{"formula": "Pt3Ag", "sg": "Pm-3m", "xc": "LDA", "B0 [GPa]": 260}
{"formula": "L12 PdCu3", "sg": "Pm-3m", "xc": "LDA", "remark": "without LO-TO splitting", "highest optical phonon frequency at Γ [cm^-1]": 265}
{"formula": "trigonal Sn4S7Se", "sg": "P3m1, No. 156", "xc": "PBE0@PBE", "calculated energy gap [eV]": 2.16}
{"formula": "orthorhombic CdZnSSe", "sg": "Pmm2, No. 25", "case": "+1.6% biaxial strain in the (001) plane, other dimensions held", "xc": "HSE06@PBE", "calculated smallest direct gap [eV]": 1.674, "experiment": "Cd0.5Zn0.5S0.5Se0.5 (wurtzite, P63mc): band gap 2.45 eV (film, 300 K, optical transmission)"}
{"formula": "Pb2SnTiO6", "sg": "R3m", "xc": "GGA-PBE", "directionally averaged hole effective mass (harmonic mean) [m_0]": 0.881}
{"formula": "monoclinic W3MoS2Te6", "sg": "Pm, No. 6", "xc": "r2SCAN+D3(BJ)", "atomic volume [Å3/atom]": 24.3}
{"formula": "Zr2TiSnTe8", "sg": "P2/m", "case": "+3% uniaxial strain along [100], other dimensions held", "xc": "PBE+D3(BJ)", "electronic density of states near the Fermi level (within about 0.4 eV) [states/eV per atom]": 0.426, "E_strained − E_unstrained [meV per atom]": 2.900, "longitudinal stress in uniaxial tension (+) or compression (−) [GPa]": 1.272}
{"formula": "L12 TiCo3", "sg": "Pm-3m, No. 221", "xc": "GGA-PBEsol", "remark": "doubtful", "electronic density of states near the Fermi level (within about 0.2 eV) [states/eV per atom]": 1.327, "DOS spin polarization near EF [%]": -41.81}
{"formula": "GaB5N3P3", "sg": "P-6m2", "case": "at 1.5 GPa", "xc": "rev-vdW-DF2", "volumetric change [%]": -4.597}
{"formula": "hexagonal TiMoSi", "sg": "P-62m, No. 189", "xc": "PET-OMat-S (machine-learned potential)", "lowest optical phonon frequency at Γ (imaginary shown as negative) [cm^-1]": 97.45}
{"formula": "tetragonal La2PdO4", "sg": "I4/mmm, No. 139", "case": "on the lattice of La2CuO4", "xc": "GGA-PBE", "remark": "doubtful", "electronic density of states near the Fermi level (within about 0.2 eV) [states/eV per atom]": 0.297}
{"formula": "trigonal Cr5FeSe3Te3", "sg": "P3m1, No. 156", "case": "-1% biaxial strain in the (0001) plane", "xc": "GGA-PBEsol", "atomic volume [Å3/atom]": 18.2}
{"formula": "CdGe2Br6", "sg": "P-3m1", "xc": "optB88-vdW", "electron effective mass m* [m_0]": 0.34}
{"formula": "TlSe-type thallium indium disulfide", "sg": "I4/mcm, No. 140", "xc": "r²SCAN", "electron effective mass m* [m_0]": 0.39}
{"formula": "Mg2ClBr3", "case": "sheet", "xc": "GGA-PBE", "electron affinity χ [eV]": 2.55}
{"formula": "Pb2FeBiO6", "sg": "Fm-3m", "xc": "GGA-PBEsol", "remark": "not the ground state; doubtful", "electronic density of states near the Fermi level (within about 0.2 eV) [states/eV per atom]": 0.186, "DOS spin polarization near EF [%]": -77.96}
{"formula": "Li13Sn5", "sg": "P-3m1", "case": "+1.6% uniaxial strain along [1-100]", "xc": "GGA-PBE", "calculated energy gap [eV]": 0.00}
{"formula": "trigonal Hf3S4Se2", "sg": "P-3m1, No. 164", "case": "P-3m1 order with 17% unlike pairs", "xc": "B3LYP", "calculated energy gap [eV]": 1.22}
{"formula": "orthorhombic AuCuSn2", "sg": "Pnnm, No. 58", "xc": "LDA", "electronic density of states near the Fermi level (within about 0.2 eV) [states/eV per atom]": 0.338}
{"formula": "orthorhombic HgCuO", "sg": "Cmme, No. 67", "xc": "WC", "calculated energy gap [eV]": 0.00}
{"formula": "tetragonal Sr2TiRuO6", "sg": "I4/m, No. 87", "case": "-2.4% biaxial strain in the (100) plane", "xc": "GGA-PBE", "remark": "doubtful", "electronic density of states near the Fermi level (within about 0.2 eV) [states/eV per atom]": 0.254, "E_strained − E_unstrained [meV per atom]": 15.31}
{"formula": "H2CdO2", "case": "2D sheet, +2% biaxial strain in its plane", "xc": "r²SCAN", "lowest optical phonon frequency at Γ (imaginary shown as negative) [cm^-1]": 220.5}
{"formula": "Sn2GeCdO4", "case": "sheet", "xc": "MACE-MPA-0 (machine-learned potential)", "remark": "without LO-TO splitting", "highest optical phonon frequency at Γ [cm^-1]": 503}
{"formula": "Ruddlesden-Popper Sr2SnO4", "sg": "I4/mmm", "case": "+2.4% biaxial strain in the (100) plane", "xc": "GGA-PBEsol", "remark": "without LO-TO splitting", "highest optical phonon frequency at Γ [cm^-1]": 737}
{"formula": "tetragonal Na4AsI", "sg": "I4/mmm, No. 139", "xc": "GGA-PBE", "atomic volume [Å3/atom]": 32.3}
{"formula": "Ge2PBr", "case": "2D sheet", "xc": "LDA", "valence band maximum below the vacuum level [eV]": 5.73}
{"formula": "cubic Ba2PbTiO6", "sg": "Fm-3m, No. 225", "xc": "GGA-PBE", "Hill-averaged shear modulus GH [GPa]": 77.59, "isotropic Young's modulus in the Voigt–Reuss–Hill (VRH) scheme [GPa]": 194.3, "elastic stiffness coefficient c11 [GPa]": 234.6, "elastic stiffness coefficient c12 [GPa]": 78.57, "elastic stiffness coefficient c44 [GPa]": 77.31}
{"formula": "alpha-quartz germanium dioxide", "sg": "P3221, No. 154", "case": "-1% biaxial strain in the (10-10) plane", "xc": "rigid-ion Morse (force field)", "atomic volume [Å3/atom]": 16.3, "experiment": "unstrained GeO2 (P3121): volume 13.54 Å³/atom (298 K, diffraction)"}
{"formula": "trigonal SiO2 (silica)", "sg": "P3121, No. 152", "case": "+3.6% biaxial strain in the (0001) plane", "xc": "non-SCC DFTB (tight binding)", "remark": "doubtful", "atomic volume [Å3/atom]": 13.2, "experiment": "unstrained SiO2 (P3221): volume 12.58 Å³/atom (298 K, diffraction)"}
{"formula": "NaO", "sg": "P4/mmm", "xc": "AM05", "electronic density of states near the Fermi level (within about 0.4 eV) [states/eV per atom]": 0.631, "energy difference ΔE with respect to the P-62m phase [meV per atom]": 430.5}
{"formula": "cubic NbNiSi", "sg": "F-43m, No. 216", "xc": "revPBE", "atomic volume [Å3/atom]": 15.4}
{"formula": "wurtzite aluminum nitride", "case": "+2.25% shear strain between [0001] and [1-100]", "xc": "GGA-PBEsol", "remark": "without LO-TO splitting", "highest optical phonon frequency at Γ [cm^-1]": 715, "experiment": "AlN (F-43m): highest zone-centre phonon 646 cm⁻¹ (film, infrared spectroscopic ellipsometry)"}